With DFT-r2SCAN, we obtain for AuSO$_4$ (gold(II) sulfate) [#15] a magnetic ordering temperature in the mean-field approximation of 26 K, a Curie-Weiss temperature θ$_{CW}$ of -7.4 K, an energy width of the spin-wave spectrum of 18 meV and a highest magnon speed of 6.1 km/s.
With r2SCAN+U, we obtain for VOF$_2$ (vanadium oxydifluoride) [#1] a ΔH$_f$ of -2.86 eV/atom.
Calculations on MnRhSe2 [Pmm2] with r2SCAN+rVV10 yield a C$_{11}$ of 57.7 GPa, a C$_{12}$ of 33.0 GPa, a C$_{13}$ of 25.0 GPa, a C$_{22}$ of 52.6 GPa, a C$_{23}$ of 28.3 GPa and a C$_{33}$ of 37.4 GPa.
Calculations on the 119Sn Mössbauer spectrum of Cs3PaSn2S6 [C2/m] with r2SCAN+rVV10 yield a Sn Mössbauer shift δ (w.r.t. CaSnO$_3$ or SnO$_2$) of 3.93 mm/s, an electric quadrupole splitting at the tin nucleus of 0.06 mm/s, a V$_{zz}$ at the Sn nucleus of -0.64 ×10²¹ V/m² and an asymmetry parameter η of the Sn EFG tensor of 0.90.
With DFT-r2SCAN, we obtain for Y$_3$CuAg [#63] an average volume per atom of 24.6 Å³/atom.
With DFT-r2SCAN, we obtain for La$_2$Pd$_4$GaSn$_3$ [#115] a reflectivity (450 nm) of 35 %, a reflectivity (550 nm) of 52 %, a reflectivity (633 nm) of 57 % and a reflectivity (650 nm) of 58 %.
With r2SCAN+rVV10, we obtain for KAg2Sb2 [C2/m] a ρλ figure of merit along the worst transport axis of 32.3 ×10⁻¹⁶ Ω m².
With DFT-r2SCAN, we obtain for Ti$_2$AlB$_6$ [#191] a C$_{11}$ of 657 GPa, a C$_{12}$ of 75.0 GPa, a C$_{13}$ of 52.1 GPa, a C$_{33}$ of 463 GPa and a C$_{44}$ of 112 GPa.
Calculations on CuSnAsSe3 [P21/m] with DFT-r2SCAN yield a hole effective mass along the b axis of 0.17 m0, a hole effective mass m$_h$* at 14° from [100] of 0.53 m0 and a hole effective mass at 14° from the c* axis of 1.9 m0.
With DFT-r2SCAN, we obtain for InPO$_4$ (indium phosphate) [#20] a hole effective mass along the b axis of 3.4 m0, a hole effective mass along [100] of 5.4 m0 and a hole mass parallel to the c-axis of 36 m0.
With r2SCAN+rVV10 shifted to the HSE06 gap, we obtain for RbGdBeTe$_3$ [#63] a refractive index n$_a$ at 589 nm of 3.13, a refractive index n$_b$ at 589 nm of 2.59 and a n$_c$(589 nm) of 2.86.
Calculations on C$_8$H$_6$Br$_2$Cl$_2$CuN$_4$ [#14] with r2SCAN+rVV10 yield a magnetic moment per atom of 0.00 μB/atom.
Calculations on Ti$_5$MnFe$_6$ [#71] with DFT-r2SCAN yield a magnetic moment per atom of 0.69 μB/atom.
With DFT-r2SCAN, we obtain for YIr$_2$Si$_2$ [#129] a theoretical band gap E$_g$ of 0.00 eV. Measurements on it find a band gap of 0 eV (a metal, no gap).
With r2SCAN+U+rVV10, we obtain for KCuPuBr$_6$ [#15] a Cu 3d projected DOS at the Fermi level (states/eV per Cu atom) of 1.23, a Pu 6d projected DOS at the Fermi level (states/eV per Pu atom) of 0.024, a Pu 5f projected DOS at the Fermi level (states/eV per Pu atom) of 2.48 and a Br 4p projected DOS at the Fermi level (states/eV per Br atom) of 0.22.
Calculations on HfP$_2$Se$_6$ [#146] with r2SCAN+rVV10 yield a V$_{zz}$ at the Hf nucleus of -10.6 ×10²¹ V/m², an asymmetry parameter η of the Hf EFG tensor of 0.00, a magnitude of C$_Q$(Hf) of 865 MHz and a highest nuclear quadrupole resonance frequency of hafnium of 185 MHz.
With r2SCAN+rVV10, we obtain for Cs2PaOI5 [I4mm] a V$_{zz}$ at the Cs nucleus of 1.48 ×10²¹ V/m², an asymmetry parameter η of the Cs EFG tensor of 0.01, a magnitude of C$_Q$(Cs) of 0.123 MHz, a highest nuclear quadrupole resonance frequency of cesium of 0.026 MHz, a V$_{zz}$ at the Pa nucleus of 2.93 ×10²¹ V/m² and an asymmetry parameter η of the Pa EFG tensor of 0.00.
Calculations on Au$_2$SnTe$_3$ [#164] with r2SCAN+rVV10 yield a 5s-projected electron count per Te site in the occupied bands of 1.9, a barycentre of the filled part of the Te 5s band referenced to the Fermi energy of -11.69 eV, a 5p-projected electron count per Te site in the occupied bands of 4.2 and a barycentre of the filled part of the Te 5p band referenced to the Fermi energy of -3.50 eV.
With DFT-r2SCAN, we obtain for SrAg$_6$Sn$_6$ [#71] a smallest tin–tin separation d$_{min}$ of 2.92 angstrom, a nearest-neighbour Ag–Sn distance of 2.94 angstrom and a nearest-neighbour Sr–Sn distance of 3.36 angstrom.
With DFT-r2SCAN, we obtain for K3La(BO3)2 [Pnnm] a 2p-projected electron count per B site in the occupied bands of 1.1, a B 2p-band center vs. VBM (occupied states) of -3.98 eV, a 2p-projected electron count per O site in the occupied bands of 4.9 and an O 2p-band center vs. VBM (occupied states) of -2.38 eV.
With DFT-r2SCAN, we obtain for PbLuCuSe2S [Cmcm] a V$_{zz}$ at the Pb nucleus of -7.20 ×10²¹ V/m², an asymmetry parameter η of the Pb EFG tensor of 0.23, a V$_{zz}$ at the Lu nucleus of -4.54 ×10²¹ V/m², an asymmetry parameter η of the Lu EFG tensor of 0.37, a magnitude of C$_Q$(Lu) of 383 MHz and a highest nuclear quadrupole resonance frequency of lutetium of 81.0 MHz.
With r2SCAN+U+rVV10, we obtain for Ti3SeBr4Cl3 [P3] an electron DOS effective mass of 7.4 m0, a 300 K effective density of conduction-band states N$_C$ of 5e+20 per cm³, a ΔE to next CB (same spin) of 0.00 eV, a ΔE from CBM to opposite-spin CBM of 0.46 eV, a hole effective mass of 7.1 m0 and a m$_{dh}$* of 6.4 m0.
Calculations on SrPdSb$_2$ [#63] with r2SCAN+rVV10 yield a plasma frequency of 4.45 eV, a square root of the mean-square Fermi velocity of 7.80 ×10⁵ m/s, an electrical resistivity times electron MFP of 20.4 ×10⁻¹⁶ Ω m², a lowest plasma frequency ω$_p$ of 2.55 eV, an ω$_p$,max of 5.73 eV and a ρλ along the most favorable axis of 13.6 ×10⁻¹⁶ Ω m².
With r2SCAN+rVV10, we obtain for CdGa$_2$TeSe$_3$ [#1] an electron DOS effective mass of 0.17 m0, a 300 K effective density of conduction-band states N$_C$ of 1.7e+18 per cm³, an energy offset of the second conduction band from the first of 1.07 eV, a hole effective mass of 0.62 m0, a m$_{dh}$* of 1.1 m0 and a hole effective density of states (Nv) at 300 K of 2.8e+19 per cm³.